Simulation summary

Formula  Symmetry  Case  Method  Remark  Result  experiment
PdAu3  P-6m2  -  PBEsol  -  bulk modulus 180 GPa  -
InAl2BP4  P3m1  -  r2SCAN  -  volume 20 Å³/atom  -
Mg4CBr4  I4/mmm  6 GPa  PBE+D3  -  mean electron mass 0.16 m_e  -
GaNbC2  R3m  -  MACE-MPA-0 (machine-learned potential)  -  elastic constant C44 31.10 GPa; Poisson's ratio (Hill average) 0.344; longitudinal speed of sound in a polycrystal 5.096 km/s; transverse speed of sound in a polycrystal 2.484 km/s; elastic Debye temperature 348.7 K  -
In3GaP4  Amm2  under +2.25% shear between [100] and [010]  MACE-MPA-0 (machine-learned potential)  -  energy relative to the unstrained cell 0.794 meV/atom; shear stress 0.450 GPa  -
Ruddlesden–Popper potassium tetrafluoronickelate(II)  -  under +3.38% shear between [100] and [001]  PW91  -  largest spin moment on one atom 1.603 μB  unstrained K2NiF4 (K2NiF4 type, I4/mmm): ordered moment 2 μB (for Ni)
ScBN2  P3m1  5 GPa  PBE  -  calculated smallest direct gap 2.013 eV  -
zinc-blende germanium carbide  F-43m  -2.25% biaxial strain parallel to (110)  WC  -  hole mass (harmonic mean over directions) 0.349 m_e; energy relative to the unstrained cell 16.95 meV/atom; mean in-plane stress, positive in tension -10.50 GPa  -
CsCl-type PdMn  -  -  PBE  not the ground state  density 8.799 g/cm³; mean distance to the nearest neighbour 2.704 Å; lattice constant a 3.123 Å; mean distance from the Mn site to its 8 nearest neighbours 2.704 Å  a = 3.16 Å (β, CsCl type, approximate)
Co3Ni2Si10  C2/m  -  PET-OMat-S (machine-learned potential)  -  volume 13 Å³/atom  -
CsLuSeTe  Pmm2  -  TPSS  -  calculated smallest direct gap 1.890 eV  -
WZ indium phosphide  -  +3% uniaxial deformation along [0001]  PET-OMat-S (machine-learned potential)  -  energy relative to the unstrained cell 7.865 meV/atom; uniaxial stress, positive in tension 3.147 GPa  -
Sn2Ge3Si3  Cm  -  GFN1-xTB (tight binding)  -  lowest optical phonon at the zone centre (negative if imaginary) 37.22 cm⁻¹  -
BaTi2SnS6  P4/mmm  at 1 GPa  r2SCAN  doubtful  density of states within about 0.2 eV of the Fermi level 0.187 states/eV per atom  -
Sr2FeTeO6  Fm-3m  -  PBEsol  doubtful  density of states within about 0.2 eV of the Fermi level 0.294 states/eV per atom; spin polarisation near the Fermi level -91.94 %  -
Cd2C  Fm-3m  -  r2SCAN  -  volume 17 Å³/atom  -
Mg2GeSiO6  R3  -  r2SCAN  doubtful: it includes the strain energy of another functional's geometry  energy of formation -2.7 eV/atom  -
monoclinic zirconia  P21/c  -1.5% uniaxial deformation along [010]  PBEsol  -  volume 12 Å³/atom  unstrained ZrO2 (P21/c): volume 11.74 Å³/atom (diffraction)
NbRu  Cmmm  -  PBE  -  density of states within about 0.2 eV of the Fermi level 1.269 states/eV per atom; mean Fermi velocity 4.326 10⁵ m/s; energy relative to the CsCl type structure 96.67 meV/atom  -
LiLa4VO8  Cmmm  -  PBE+U  -  net moment 0.0 μB/atom  -
TaNbN2  P3m1  -  PET-OMAD-S (machine-learned potential)  -  bulk modulus 298 GPa  -
CdZnTe2  R3m  -1% biaxial strain parallel to (0001)  PBE  -  mean electron mass 0.06 m_e  -
CoMnSSe  R3m  -  PBE+rVV10L  -  net moment 0.3 μB/atom  -
ZnCd3S4  Cm  P1 order with 46% unlike pairs  MACE-MPA-0 (machine-learned potential)  -  energy relative to the Cm order -5.887 meV/atom  -
AuAg3Sn4  C2/m  on the lattice of AuCu3Sn4  revPBE  -  calculated band gap 0.0 eV  -
MnCoPt6  P4/mmm  -  PET-OMat-S (machine-learned potential)  -  volume 15 Å³/atom  -
K2Na3NiO4  Pmn21  -  r2SCAN  -  largest spin moment on one atom 1.850 μB  -
InAlSb2  P3m1  -  PBE  -  volume 33 Å³/atom  -
MgIn3  Pm-3m  -  SCAN  doubtful: it includes the strain energy of another functional's geometry  energy of formation -0.1 eV/atom  -
cubic perovskite KSnI3  Pm-3m  -  r2SCAN  -  volume 48 Å³/atom  -
BaSrHf2O6  P4/mmm  -2% biaxial strain in the (001) plane  PBE  -  strain normal to the (001) plane 0.976 %  -
6H-silicon carbide  P63mc  -  GFN1-xTB (tight binding)  -  energy relative to the R3m structure -0.89 meV/atom  -